Simulation summary

PBE gives wurtzite GaN (P63mc) (+0.75% biaxial strain in the (0001) plane) a mean atomic volume of 12.0 Å^3/atom. As measured, unstrained GaN (P63mc) has a volume of 11.52 Å³/atom (diffraction). PBE gives VMoN2 (P-6m2) (-1.5% biaxial strain in the (0001) plane) a density of states within about 0.2 eV of the Fermi energy of 0.486 states/eV per atom. GW (G0W0 from PBE) gives KAs4O6I (P6/mmm) a calculated energy band gap of 4.18 eV. SevenNet-0 (machine-learned potential) gives Pb7S4Se3 (R-3m) (-2% uniaxial strain along [11-20]) an energy difference ΔE with respect to the unstrained lattice of 1.475 meV/atom and a σ_uniaxial (tensile > 0) of -0.830 GPa. PET-OMAD-S (machine-learned potential) gives zincblende Si0.5Ge0.5 (F-43m) (-0.75% biaxial strain parallel to (001)) a frequency of the lowest Γ-point optical mode (negative values denote imaginary frequencies) of 405.8 cm^-1. SevenNet-0 (machine-learned potential) predicts that SnSrRu2O6 (Imm2) (remark: without LO-TO splitting) has a highest phonon wavenumber at q = 0 (without LO–TO splitting) of 565 cm^-1. PBEsol gives GeSb2S4 (I-4m2) a ΔHf of -0.21 eV/atom. HSE06@PBE predicts that wurtzite magnesium telluride (starting from the wurtzite structure) has a calculated energy band gap of 3.14 eV. In the lab, it shows a band gap of 3.49 eV (β, wurtzite, direct). r²SCAN gives ordered Sn0.25Ge0.75 (P63mc) (-0.5% biaxial strain parallel to (0001)) a frequency of the lowest Γ-point optical mode (negative values denote imaginary frequencies) of 41.41 cm^-1. PBE gives ordered Ge2.5Si0.5N4 (F-43m) a frequency of the lowest Γ-point optical mode (negative values denote imaginary frequencies) of 140.3 cm^-1, an ε∞ (isotropic average) of 6.693, a mean long-wavelength refractive index of 2.587 and a birefringence n∥ − n⊥ relative to the optic axis of 0.000. PBE gives ZrTiGe2Si2 (F222) (-1.5% biaxial strain in the (001) plane) a density of states within about 0.2 eV of the Fermi energy of 0.363 states/eV per atom, an energy difference ΔE with respect to the unstrained lattice of 6.944 meV/atom and an average in-plane normal stress (+ tensile, − compressive) of -4.493 GPa. PBEsol predicts that InGaPBi (R3m) has a mean atomic volume of 28.3 Å^3/atom. r²SCAN gives HfGeSi2O8 (Immm) a me* of 0.40 m0. BLYP predicts that W3Mo3Co7 (R3m) (lattice parameters set to Nb3Mo3Co7 values) has a magnetic moment per atom of 0.11 Bohr magnetons per atom. PBE predicts that TaW3Si8 (C2/m) (under uniaxial strain of +3% in the [100] direction, other dimensions fixed) has a density of states within about 0.4 eV of the Fermi energy of 0.232 states/eV per atom, an energy difference ΔE with respect to the unstrained lattice of 17.47 meV/atom and a σ_uniaxial (tensile > 0) of 12.94 GPa. r²SCAN gives Zr2TiPtSi4 (Pm) a mean atomic volume of 16.9 Å^3/atom.